Computed values

With SCAN, we obtain for NiZnInBi [P3m1, #156] ((0001) biaxial strain, ε = +1%) a N(E) within ~0.2 eV of EF of 0.376 states/eV per atom and a mean Fermi speed of 8.143 10⁵ m/s. Calculations on IrNiSi₂ [P4mm, #99] with PBEsol yield a N(E) within ~0.2 eV of EF of 0.417 states/eV per atom and a mean Fermi speed of 4.190 10⁵ m/s. With PBE, we obtain for Mn₂Au [I4/mmm, #139] (remark: not the ground state) a N(E) within ~0.2 eV of EF of 0.658 states/eV per atom, a mean Fermi speed of 4.170 10⁵ m/s, a spin polarisation near the Fermi level of -8.37 % and a largest atomic spin magnetic moment of 3.354 μB. Measurements on it find an ordered moment of 4.56 μB (single crystal, for Mn, 295 K, single-crystal neutron diffraction). Calculations on ZrMoN2 [R-3m] (+6.75% shear strain between [0001] and [11-20]) with PBE yield a N(E) within ~0.2 eV of EF of 0.555 states/eV per atom, a ΔE vs. the undeformed cell of 29.96 meV/atom and a shear stress of 12.65 GPa. With LAK, we obtain for BaCo₂As₂ [I4/mmm, #139] a N(E) within ~0.2 eV of EF of 0.657 states/eV per atom, a spin polarisation near the Fermi level of 30.93 % and a largest atomic spin magnetic moment of 0.603 μB. Calculations on Zr₂InC MAX phase [P6₃/mmc, #194] (uniaxial strain ε = -2% along [0001]) with WC yield a N(E) within ~0.2 eV of EF of 0.302 states/eV per atom. With PBE, we obtain for Co₂YSi₂ [I4/mmm, #139] (fixed Co₂HfSi₂ cell) a N(E) within ~0.2 eV of EF of 0.463 states/eV per atom, a direction-averaged Drude plasma frequency of 4.051 eV, a bare in-plane plasma frequency ωp,ab of 3.374 eV, a Drude ħω_p (c-axis component) of 5.144 eV, a product of resistivity and electron mean free path, averaged over directions of 14.38 10⁻¹⁶ Ω m² and a (ρλ)_ab of 18.17 10⁻¹⁶ Ω m². Calculations on ZrTi4N5 [I4/m] (+1% biaxial strain in the (001) plane) with PBEsol yield a N(E) within ~0.2 eV of EF of 0.422 states/eV per atom, a ΔE vs. the undeformed cell of 3.981 meV/atom and a mean biaxial stress (tension positive) of 6.395 GPa. With SCAN, we obtain for Ti4MoC5 [R-3m] a N(E) within ~0.2 eV of EF of 0.225 states/eV per atom. With MS2, we obtain for Cd₂OTe [P3m1, #156] (at 1 GPa) a N(E) within ~0.2 eV of EF of 0.245 states/eV per atom. With PBEsol, we obtain for a 2D sheet of Ta₃SnSe₈ (fixed Ti₃SnSe₈ cell) a N(E) within ~0.2 eV of EF of 0.492 states/eV per atom. Calculations on PtAl₂ [Fm-3m, #225] (fixed PtIn₂ cell) with optB88-vdW yield a N(E) within ~0.2 eV of EF of 0.476 states/eV per atom and a mean Fermi speed of 8.926 10⁵ m/s. With r2SCAN+rVV10, we obtain for Zr2Te2SeS [P3m1] a N(E) within ~0.2 eV of EF of 0.181 states/eV per atom. Calculations on Ag₂P [P6/mmm, #191] with PW91 yield a N(E) within ~0.2 eV of EF of 0.387 states/eV per atom and a mean Fermi speed of 7.470 10⁵ m/s. With PBE, we obtain for RbBi₂ [Fd-3m, #227] (fixed CsBi₂ cell) (remark: doubtful) a N(E) within ~0.2 eV of EF of 0.679 states/eV per atom. With AM05, we obtain for PtNiGeSi [P2₁/m, #11] (under uniaxial strain of +3% in the [010] direction, other dimensions fixed) a N(E) within ~0.2 eV of EF of 0.377 states/eV per atom, a ΔE vs. the undeformed cell of 8.791 meV/atom and an axial stress under uniaxial loading (tensile positive) of 6.385 GPa.